DFT results

Sc₂ZnO [R-3m] was studied in DFT-r2SCAN, where its theoretical band gap equals 0.00 eV.
Within G0W0 with spin-orbit coupling, Cd₂ZnSe₃ [Imm2] is found to have a theoretical band gap of 1.81 eV. When Cd2ZnSe3 (alloy, P63mc) is measured, the band gap is 1.99 eV (295 K, photoluminescence).
Ti₂CuSi₄ [Cmcm] was studied in DFT-r2SCAN, where its theoretical band gap equals 0.00 eV.
Ag₂In₂TeSe₃ [C2] was studied in HSE06+D3, where its theoretical band gap equals 1.01 eV.
Within DFT-HSE06, BaB₂O₄ [Pbcn] is found to have a theoretical band gap of 6.46 eV. Measurements on BaB2O4 (β, R3c) find a band gap of 6.24 eV (single crystal, 298 K, indirect, optical absorption edge).
Within DFT-r2SCAN, Mn2CuAl3 [Cmmm] is found to have a theoretical band gap of 0.00 eV.
BaAl2Te4 [P4/nbm] was studied in HSE06+D3, where its theoretical band gap equals 2.12 eV.
4H-SiC [P6₃mc] was studied in evGW0, where its theoretical band gap equals 3.54 eV. When SiC (P63mc) is measured, the band gap is 3.26 eV (4H, indirect).
Within DFT-r2SCAN, Sc₇SiS₅ [Cmcm] is found to have a theoretical band gap of 0.00 eV.
YFe₄Ge₂ [P4₂/mnm] was studied in DFT-r2SCAN, where its theoretical band gap equals 0.00 eV.
MnSc₂O₄ [Imma] was studied in DFT-HSE06, where its theoretical band gap equals 3.69 eV.
Within DD-RSH-CAM with spin-orbit coupling, SbSiTe3 [R-3] is found to have a theoretical band gap of 0.68 eV. Measurements on it find a band gap of 0.6 eV (powder, optical absorption edge).
Within DFT-r2SCAN, HfCu₂ [P6/mmm] is found to have a theoretical band gap of 0.00 eV.
Bi₂O₂(TeO₃) [Aem2] was studied in G0W0 with spin-orbit coupling, where its theoretical band gap equals 3.53 eV. Experimentally, it has a band gap of 3.21 eV.
BaGa₂I₆ [P4₂/m] was studied in HSE06 with spin-orbit coupling, where its theoretical band gap equals 3.24 eV.
Within DFT-HSE06, chalcopyrite ZnSiAs₂ is found to have a theoretical band gap of 1.75 eV. Experiment gives it a band gap of 1.7 eV (chalcopyrite, 300 K, direct).
Within DFT-r2SCAN, Pt₅Cu [Cmmm] is found to have a theoretical band gap of 0.00 eV.
La₃BiO₆ [R-3] (no spin) was studied in r2SCANh, where its theoretical band gap equals 3.76 eV.
Ga₂BiAs [I-42d] was studied in HSE06+D3 (remark: without spin-orbit coupling), where its theoretical band gap equals 0.15 eV.
Dy₅Se₇ [C2/m] was studied in r2SCAN+rVV10 (remark: 4f levels left out), where its theoretical band gap equals 0.00 eV.
Ag₃AsS₄ [Pmn2₁] was studied in DFT-HSE06, where its theoretical band gap equals 1.57 eV.
RbYTe₂ [P6₃/mmc] was studied in DD-r2SCANH with spin-orbit coupling, where its theoretical band gap equals 2.31 eV.
Within DFT-HSE06, Ba₅In₄Te₄S₇ [Imm2] is found to have a theoretical band gap of 2.05 eV. As measured, it has a band gap of 2.13 eV (optical absorption edge).
K₅ScO₄ [Pmmn] was studied in an optimally tuned hybrid, where its theoretical band gap equals 4.97 eV.
Within r2SCAN+rVV10, stannite Cu₂CdGeSe₄ [I-42m] is found to have a theoretical band gap of 0.15 eV. When it is measured, the band gap is 1.2 eV (α, stannite type).
Within r2SCAN+rVV10, Mg₄VO₅ [I4/m] is found to have a theoretical band gap of 2.05 eV.
Within DFT-r2SCAN, Ag2CdGeTe2Se2 [C2] is found to have a theoretical band gap of 0.50 eV.
Within DFT-r2SCAN, TlDyTe₄ [P4/nbm] (remark: 4f levels left out) is found to have a theoretical band gap of 0.24 eV.
Ba₃BP₃O₁₂ [Ibca] was studied in DFT-HSE06, where its theoretical band gap equals 6.88 eV.
Within DFT-r2SCAN, Hf2Mn3Ir [R-3m] is found to have a theoretical band gap of 0.00 eV.
Within an optimally tuned hybrid with spin-orbit coupling, RbZnAs [P-6m2] is found to have a theoretical band gap of 1.15 eV.
SrMgAg [Pnma] was studied in DFT-r2SCAN, where its theoretical band gap equals 0.00 eV.